PET-OMat-S+D3(BJ) (machine-learned potential) run on alpha-AgGaO2 in R-3m finished: volume per atom = 12 Å³ per atom [measured: AgGaO2 (Pna21): volume = 13.59 Å³/atom (293 K, diffraction)]
HSE06 run on Cu₂InGaO₄ in P-3m1, under 3 GPa finished: computed direct gap Eg,dir = 3.109 eV
PET-OMAD-S (machine-learned potential) run on Lu₂In₃Sn₃ in Pmm2 finished: volume per atom = 24 Å³ per atom
PET-OMat-S+D3(BJ) (machine-learned potential) run on GeSi5N8 in Pm, +6.75% shear strain between [010] and [001] finished: strain energy per atom = 13.93 meV/atom, σ_shear = 6.280 GPa
PET-OMat-S (machine-learned potential) run on BaMnSb₂ in I4/mmm finished: formation enthalpy = -0.5 eV/atom
PBEsol run on tetragonal PbTiO₃ in P4mm finished: hole conductivity effective mass (directional harmonic mean) = 0.469 m_e
PBE run on W₃TeO₁₂ in Pmmm finished: D_calc = 6.454 g/cm3, average nearest-neighbour interatomic distance = 1.912 Å, unit-cell parameter a = 3.829 Å, b lattice parameter = 5.411 Å, unit cell dimension c = 10.82 Å, ⟨d⟩ from the Te site to its 6 NNs = 1.913 Å
r2SCAN run on CeZr₃ in Pm-3m finished: formation enthalpy = 0.1 eV/atom
PBEsol run on MgGeN₂ in P3m1, -2.25% (0001) biaxial strain, out-of-plane dimension fixed finished: strain energy per atom = 15.25 meV/atom, direction-averaged in-plane stress σip (positive for tension) = -8.897 GPa
PBEsol run on Y₂Pd₂SiTe in R3m finished: D_calc = 6.910 g/cm3, average nearest-neighbour interatomic distance = 2.698 Å, unit-cell parameter a = 4.507 Å, unit cell dimension c = 22.39 Å, ⟨d⟩ from the Pd site to its 8 NNs = 2.774 Å
PBE run on CeAgCuGe₂ in I-4m2, +1% (001) biaxial strain finished: volume per atom = 19 Å³ per atom
GW (G0W0 from PBE) run on HgTe in P3221, -0.5% biaxial strain in the (0001) plane finished: computed energy gap = 1.1 eV [measured: unstrained HgTe (F-43m): band gap = 0 eV (a semimetal, at an unstated temperature)]
PET-OMat-S (machine-learned potential) run on Mg₄Hg₂SeSTe₄ in C2 (remark: without LO-TO splitting) finished: highest Γ-point phonon frequency = 301 cm-1
LDA run on cubic perovskite TlMnF₃, uniaxial [001] strain of +0.75% (remark: doubtful) finished: conduction-band effective mass = 0.47 m_e
r2SCAN run on Ca₃V₂O₈ in C2/m finished: magnetic moment = 0.0 μ_B/atom
LDA run on TlBiS2 in R-3m, -1.2% uniaxial strain along [11-20] finished: minimum optical phonon frequency ω_min at the Γ point (imaginary modes negative) = 51.65 cm-1